Calculated properties

Compound  Symmetry  Theory  Remark  Result  observed
TlNi₁₅AlSi₇O₃₂  Cm, #8  r2SCAN+U  -  largest atomic magnetic moment 1.70 μ_B; volume magnetization μ0M 0.00 T; energy of the lowest non-ferromagnetic order relative to the ferromagnetic state -3 meV per magnetic atom  -
MnAuHg  I4mm  OFR2  -  largest atomic magnetic moment 4.12 μ_B; volume magnetization μ0M 0.96 T; absolute value of the spin polarization at EF 14 %; energy of the lowest non-ferromagnetic order relative to the ferromagnetic state 36 meV per magnetic atom  -
GdIn₇Se₁₉S  P2₁, #4  r2SCAN  the magnetic order is undecided  largest atomic magnetic moment 6.95 μ_B; volume magnetization μ0M 0.10 T; energy of the lowest non-ferromagnetic order relative to the ferromagnetic state 0.0 meV per magnetic atom  -
silver nickel oxide  Pmmn, #59  r2SCAN  -  largest atomic magnetic moment 0.77 μ_B; volume magnetization μ0M 0.00 T; absolute value of the spin polarization at EF 0.00 %; energy of the lowest non-ferromagnetic order relative to the ferromagnetic state -73 meV per magnetic atom  AgNiO2 (2H hexagonal, charge-ordered sqrt3 x sqrt3 cell, P6322): ordered moment = 1.522 μB (for Ni, 4 K, neutron powder diffraction)